LaCu2Si2 (I4/mmm): theory against experiment

### Band gap
| source | value | notes |
|---|---|---|
| r²SCAN+D3(BJ) | 0.00 eV | calculated |
| PBE+SOC | 0.00 eV | calculated |
| rev-vdW-DF2 | 0.00 eV | calculated |
| MS2 | 0.00 eV | calculated |
| PW91 | 0.00 eV | calculated |
| DFT (r2SCAN) | 0.00 eV | calculated |
| rSCAN | 0.00 eV | calculated |
| WC | 0.00 eV | calculated |
| DFT-PBE | 0.00 eV | calculated |
| r²SCAN+rVV10 | 0.00 eV | calculated |
| DFT (LDA) | 0.00 eV | calculated |
| revPBE | 0.00 eV | calculated |
| DFT-PBEsol | 0.00 eV | calculated |
| measured | 0 eV | ThCr2Si2 type, a metal, no gap |

### Lattice constant c
| source | value | notes |
|---|---|---|
| DFT (r2SCAN) | 9.875 Å | calculated |
| DFT-PBE | 9.946 Å | calculated |
| DFT-PBEsol | 9.838 Å | calculated |
| measured | 9.932 Å | ThCr2Si2 type, powder, 300 K, X-ray diffraction |

### Lattice constant a
| source | value | notes |
|---|---|---|
| DFT-PBE | 4.163 Å | calculated |
| DFT-PBEsol | 4.11 Å | calculated |
| DFT (r2SCAN) | 4.153 Å | calculated |
| measured | 4.152 Å | ThCr2Si2 type, powder, 300 K, X-ray diffraction |

### Debye temperature
| source | value | notes |
|---|---|---|
| DFT (r2SCAN) | 436 K | calculated |
| measured | 410 K | polycrystal, calorimetric, low-temperature specific heat by thermal relaxation |